Calculated properties

Task: estimate the hybrid DFT (HSE06) result for GdTi2Ir2 (space group I4/mmm, no. 139).
Answer: magnetic moment 1.66 μB/atom

Q: What does PBEsol+SOC give for CsGdSeS (space group P2/m, no. 10) (1/1 SL)?
A: The magnetic moment is 1.74 μB/atom.

Q: What does BLYP give for MnCo3 (space group P4/mmm, no. 123)?
A: The magnetic moment is 1.99 μB/atom.
In experiments on Co0.75Mn0.25 (alloy, Fm-3m), the saturation moment per atom is 0.5 μB (magnetisation).

Task: estimate the hybrid DFT (HSE06) result for WPt2Co (space group Ama2).
Answer: magnetic moment 0.48 μB/atom

Task: estimate the DFT (r2SCAN) result for MnCu (space group Pmmm, no. 47) (1/1 SL).
Answer: magnetic moment 1.26 μB/atom

Task: estimate the TPSS result for CuF2 (space group P42/mnm, no. 136).
Answer: magnetic moment 0.33 μB/atom

Task: estimate the DFT (PBEsol) result for Co2Ni3Pt3Al4 (space group Pm, no. 6) (1/1 SL).
Answer: magnetic moment 0.16 μB/atom

Q: What does rev-vdW-DF2 give for CdI2-type VTe2?
A: The magnetic moment is 0.25 μB/atom.

Q: What does DFT (r2SCAN) give for Co4Ag (space group R-3m, no. 166)?
A: The magnetic moment is 1.48 μB/atom.

Task: estimate the PBEsol+SOC result for Eu4As2O (space group I4/mmm, no. 139).
Answer: magnetic moment 3.97 μB/atom

Q: What does DFT (LDA) give for PtPdNiAl (space group Pmmm, no. 47)?
A: The magnetic moment is 0.05 μB/atom.

Q: What does WC give for Zn2VSe4 (space group I-4, no. 82)?
A: The magnetic moment is 0.14 μB/atom.

Task: estimate the DFT (r2SCAN) result for Fe2MnPt2Ni (space group P4mm, no. 99) (remark: not the ground state).
Answer: magnetic moment 1.95 μB/atom

Q: What does DFT (LDA) give for HfCrCu6 (space group P4/mmm, no. 123) (1/1 SL)?
A: The magnetic moment is 0.55 μB/atom.

Q: What does DFT (r2SCAN) give for Co3Pt (space group I4/mmm, no. 139)?
A: The magnetic moment is 1.55 μB/atom.

Q: What does DFT (PBEsol) give for Fe6SiGe (space group P-4m2, no. 115) (2/2 SL)?
A: The magnetic moment is 1.59 μB/atom.